Calculated properties

MACE-MPA-0 (machine-learned potential) predicts that Ni3PdZn8 [Pm-3m] (remark: without LO-TO splitting) has a highest Γ-point phonon frequency of 212 1/cm. r2SCAN+rVV10 predicts that CoPd₂Al₃ [No. 123] has an average volume per atom of 13.2 A^3/atom. HSE06 gives ZnSiP₂ [No. 115] an average volume per atom of 19.0 A^3/atom. HSE06 predicts that Ba₄Cd₂BiAsSb₂ [No. 6] has an electron effective mass m* of 0.39 m0. HSE06 gives Cu₆Ag₂Ge [No. 44] an average DOS within approximately ±0.4 eV of the Fermi level of 0.223 states/eV per atom and a ΔH_mix relative to Cu₈Ge (I4/mmm) and Ag₈Ge (I4/mmm) of 60.76 meV atom⁻¹. LC-ωPBE gives Ge₂Sn₃ [No. 160] ((0001)-plane biaxial strain: +3%) an average volume per atom of 29.3 A^3/atom. r2SCAN+D3(BJ) predicts that C₂CuN₂S₂ [No. 14] has an E_f of 0.21 eV per atom. PBEsol predicts that SrLa2Hg3 [P4/mmm] has an average DOS within approximately ±0.2 eV of the Fermi level of 0.999 states/eV per atom, a G_VRH of 19.65 GPa, a Young's modulus E in the Hill approximation of 51.71 GPa, a second-order elastic constant C11 of 61.51 GPa, a second-order elastic constant C12 of 38.33 GPa and a second-order elastic constant C13 of 38.12 GPa. optB88-vdW gives TiIrPtCo [No. 47] an E_f of -0.68 eV per atom. HSE06 gives Al5As2Sb3 [R3m] a calculated minimum direct band gap of 1.105 eV and a direction-averaged hole mass m_h (harmonic mean) of 0.231 m0. vdW-DF2 gives La₃HF₂Cl₆ [No. 8] a ΔH_mix relative to LaHCl₂ (R3m) and LaFCl₂ (R3m) of -0.178 meV atom⁻¹. BEEF-vdW gives MgY₂SiO₆ [No. 148] a calculated minimum direct band gap of 5.295 eV. HSE06+D3(BJ) predicts that GdFClI [No. 160] has a second-order elastic constant C44 of 9.75 GPa, a largest single-site spin moment (m_max) of 6.957 μB and a Hill-averaged Poisson ratio of 0.281. PBEsol predicts that BeCd₃S₄ [No. 121] has a static dielectric constant of 9.6. PBEsol gives Co4Sb4TeSe3 [R3] an average volume per atom of 18.0 A^3/atom. r2SCAN gives MgSc₂SiO₆ [No. 148] a calculated minimum direct band gap of 5.275 eV. r2SCAN+D3(BJ) predicts that AlPSSe₃ [No. 1] has a direction-averaged hole mass m_h (harmonic mean) of 0.779 m0. PBEsol+SOC gives FePdCu₂ [No. 99] (+2% uniaxial deformation along [100]) an average DOS within approximately ±0.2 eV of the Fermi level of 0.648 states/eV per atom, a largest single-site spin moment (m_max) of 2.807 μB and a largest orbital moment magnitude on any atom of 0.079 μB. PBEsol predicts that LaCuO3 [Ama2] has an electron effective mass m* of 2.75 m0. r2SCAN predicts that Sc₂Cu₃Ga [No. 166] has a lattice constant a of 5.076 angstrom, a lattice parameter c of 12.31 angstrom, a ρ of 6.354 g/cm3 and an average nearest-neighbour interatomic distance of 2.664 angstrom. HSE06 predicts that MoS₃ [No. 74] ((001)-plane biaxial strain: -2%) has a calculated bandgap of 0.00 eV. PBEsol gives Pt₈Ni₂ZnHg [No. 139] an average volume per atom of 14.5 A^3/atom. r2SCAN gives InPS₄ [No. 82] a lattice constant a of 5.742 angstrom, a lattice parameter c of 9.046 angstrom, a ρ of 3.051 g/cm3 and an average nearest-neighbour interatomic distance of 2.119 angstrom. In the lab, it shows a = 5.6, c = 9.02 Å (structure determination) and a density of 3.16 g/cm³ (tetragonal). r2SCAN predicts that Li₂SiSe₂S [No. 9] has an average volume per atom of 21.7 A^3/atom. PBEsol predicts that WP₂ [No. 12] (-3% uniaxial deformation along [100]) has an average volume per atom of 14.2 A^3/atom. As measured, unstrained WP2 (C2/m) has a volume of 14.60 Å³/atom (diffraction). r2SCAN+D3(BJ) gives ZrPt₂SSe₅ [No. 156] (uniaxial ε_[0001] = +2.25%, ε_⊥ = 0) a lowest Γ-point phonon frequency excluding acoustic modes (imaginary reported as negative) of 21.51 1/cm. PBEsol gives SrLaZnIn [F-43m] (on the lattice of CaLaZnIn) an average DOS within approximately ±0.2 eV of the Fermi level of 0.797 states/eV per atom, an average Fermi velocity of 2.828 10⁵ m/s, an intraband plasma frequency ω_p (isotropic average) of 2.442 eV and a ρ × λ (directional average) of 30.09 10⁻¹⁶ Ω m². PBEsol gives RbMg₂BO₃Br₂ [No. 155] an E_f of -2.32 eV per atom. r2SCAN+SOC predicts that Ag8Al [I4/mmm] (+3% biaxial strain in the (110) plane) has an average volume per atom of 17.2 A^3/atom. TM predicts that TiAl₂ [No. 180] (in the TiSi₂ lattice) has an average DOS within approximately ±0.2 eV of the Fermi level of 1.259 states/eV per atom. GFN1-xTB (tight binding) predicts that Ge5Si3 [Cm] (+2% biaxial strain in the (010) plane, other dimensions held) has a lowest Γ-point phonon frequency excluding acoustic modes (imaginary reported as negative) of 63.11 1/cm. PBEsol predicts that SrAg₂Zn₂ [No. 139] has an E_f of -0.19 eV per atom.